First-principles data

InAl2NAs2 (Immm)
functional: PBEsol+SOC
DOS within ~0.2 eV of EF: 0.275 states/eV per atom

AlLaSi2 (P-3m1)
functional: SCAN
DOS within ~0.2 eV of EF: 0.284 states/eV per atom

AgHfPtZn (I-4m2)
functional: r2SCAN+SOC
DOS within ~0.2 eV of EF: 0.495 states/eV per atom
mean Fermi speed: 5.132 10⁵ m/s

moncheite (PtTe2)
functional: r²SCAN
DOS within ~0.2 eV of EF: 0.377 states/eV per atom
mean Fermi speed: 5.079 10⁵ m/s

RhZn7 (Fm-3m)
functional: GGA-PBEsol
remark: doubtful
DOS within ~0.2 eV of EF: 0.319 states/eV per atom

Cu5In (C2/m)
functional: sX-LDA
DOS within ~0.2 eV of EF: 0.216 states/eV per atom

BInPSb (Pmm2)
functional: SG4
DOS within ~0.2 eV of EF: 0.252 states/eV per atom

Sc2NS (R-3m)
functional: HSE
DOS within ~0.2 eV of EF: 0.277 states/eV per atom
mean Fermi speed: 6.338 10⁵ m/s

BaCa2CuSr (P4/mmm)
functional: r²SCAN
DOS within ~0.2 eV of EF: 0.960 states/eV per atom
unscreened plasma energy averaged over polarisation directions: 2.656 eV
ab-plane unscreened plasma frequency: 2.674 eV
c-axis Drude plasma frequency: 2.619 eV
direction-averaged ρλ: 28.60 10⁻¹⁶ Ω m²
bulk resistivity × MFP, basal plane: 29.13 10⁻¹⁶ Ω m²

GeTa2 (I4/mcm)
functional: r2SCAN+rVV10
DOS within ~0.2 eV of EF: 0.558 states/eV per atom

Ir3Mg2Sb (P-3m1)
functional: HISS+SOC
DOS within ~0.2 eV of EF: 0.198 states/eV per atom

ordered Ge0.25Si0.75 (R-3), biaxially strained by +1% in the (0001) plane
functional: MS-B86bl
DOS within ~0.2 eV of EF: 0.082 states/eV per atom
E_strained − E_unstrained: 2.129 meV atom⁻¹
mean in-plane stress σ∥ (positive = tensile): 1.826 GPa

Pt3Ag2Cu (P-3m1), +2% uniaxial strain along [11-20], other dimensions held
functional: r²SCAN
DOS within ~0.2 eV of EF: 0.408 states/eV per atom
E_strained − E_unstrained: 5.769 meV atom⁻¹
applied uniaxial stress (σ > 0 for tension): 5.798 GPa

PdSn (P213)
functional: DFT-LDA
DOS within ~0.2 eV of EF: 0.294 states/eV per atom

GeSi6C (P3m1)
functional: GGA-PBEsol
DOS within ~0.2 eV of EF: 0.111 states/eV per atom

BNiRh2Y (P4/mmm)
functional: r²SCAN
DOS within ~0.2 eV of EF: 0.061 states/eV per atom

Ta2CrIr (P4/mmm)
functional: r2SCAN-L
DOS within ~0.2 eV of EF: 0.695 states/eV per atom
mean Fermi speed: 3.757 10⁵ m/s

ordered Sr0.5Ca0.5Au (Fm-3m)
functional: optPBE-vdW
DOS within ~0.2 eV of EF: 0.728 states/eV per atom
mean Fermi speed: 6.210 10⁵ m/s

OsPdBi (F-43m)
functional: PBEsol+SOC
DOS within ~0.2 eV of EF: 0.624 states/eV per atom
mean Fermi speed: 4.863 10⁵ m/s
G_VRH: 24.57 GPa
Young's modulus (Voigt–Reuss–Hill average): 69.86 GPa
elastic stiffness coefficient c11: 169.0 GPa
elastic stiffness coefficient c12: 138.8 GPa

ZrVC2 (P63/mmc)
functional: BLYP
DOS within ~0.2 eV of EF: 0.523 states/eV per atom

Ga2SbS4 (I4/m), +2.4% biaxial strain in the (001) plane, other dimensions held
functional: HSE
remark: doubtful: a missing or small moment may come from starting with too little spin, or none
DOS within ~0.2 eV of EF: 0.694 states/eV per atom

CoCuPd (Imm2)
functional: r²SCAN
DOS within ~0.2 eV of EF: 0.751 states/eV per atom
mean Fermi speed: 3.705 10⁵ m/s
spin polarisation near the Fermi level: -61.37 %
maximum atom-resolved spin moment: 2.147 Bohr magnetons

Cu2Ga4Sc (R-3m), lattice fixed to that of ScIr2Ga4
functional: DFT-LDA
DOS within ~0.2 eV of EF: 0.348 states/eV per atom

AgAu2BaZn (I-4m2)
functional: DFT-LDA
DOS within ~0.2 eV of EF: 0.408 states/eV per atom

HfPtPdAu (I-4m2)
functional: HSE
DOS within ~0.2 eV of EF: 0.241 states/eV per atom
mean Fermi speed: 7.946 10⁵ m/s
G_VRH: 85.02 GPa
Young's modulus (Voigt–Reuss–Hill average): 223.6 GPa
elastic stiffness coefficient c11: 269.2 GPa
elastic stiffness coefficient c12: 168.7 GPa

PdRuTi4 (P4/mmm), -3% biaxial (001) strain at constant perpendicular cell length
functional: MS-PBEl
remark: doubtful: the average over energy may be far from the value at the Fermi level itself, and can even change the other way
DOS within ~0.2 eV of EF: 0.642 states/eV per atom

Co2HfSi2 (I4/mmm), biaxially strained by +3% in the (100) plane
functional: r²SCAN
DOS within ~0.2 eV of EF: 0.431 states/eV per atom
unscreened plasma energy averaged over polarisation directions: 4.456 eV
direction-averaged ρλ: 12.80 10⁻¹⁶ Ω m²
E_strained − E_unstrained: 25.99 meV atom⁻¹
mean in-plane stress σ∥ (positive = tensile): 10.12 GPa

MoNi2Ru (Pmm2)
functional: r²SCAN
DOS within ~0.2 eV of EF: 0.939 states/eV per atom
mean Fermi speed: 2.748 10⁵ m/s
unscreened plasma energy averaged over polarisation directions: 4.631 eV
direction-averaged ρλ: 8.196 10⁻¹⁶ Ω m²

BiSbSnZn (R3m)
functional: DFT-LDA
DOS within ~0.2 eV of EF: 0.177 states/eV per atom
mean Fermi speed: 5.833 10⁵ m/s
G_VRH: 18.29 GPa
Young's modulus (Voigt–Reuss–Hill average): 48.41 GPa
elastic stiffness coefficient c11: 74.02 GPa
elastic stiffness coefficient c12: 39.79 GPa

NaNiO2 (P2_1/c)
functional: PBEsol+SOC
DOS within ~0.2 eV of EF: 0.209 states/eV per atom
maximum atom-resolved spin moment: 0.703 Bohr magnetons
maximum magnitude of the site-projected orbital moment: 0.041 Bohr magnetons
experiment: NaNiO2 (monoclinic Jahn-Teller distorted layered structure, C2/m): ordered moment 1 μB (powder, for Ni, neutron diffraction)

CsN2 (I4/mmm), lattice fixed to that of CsO2
functional: r²SCAN
DOS within ~0.2 eV of EF: 0.580 states/eV per atom
mean Fermi speed: 4.198 10⁵ m/s
unscreened plasma energy averaged over polarisation directions: 3.693 eV
ab-plane unscreened plasma frequency: 3.291 eV
c-axis Drude plasma frequency: 4.388 eV
direction-averaged ρλ: 17.41 10⁻¹⁶ Ω m²

CoInRuSc (F-43m)
functional: DFT-LDA
DOS within ~0.2 eV of EF: 1.175 states/eV per atom
mean Fermi speed: 2.406 10⁵ m/s